As measured, ZrFe6Ge6 (P6/mmm) has a volume of 13.59 Å³/atom (diffraction). r2SCAN predicts that ZrFe6Ge6 (#191) (ferromagnetic (0001) sheets with alternating magnetization) has a mean atomic volume of 14 A^3/atom.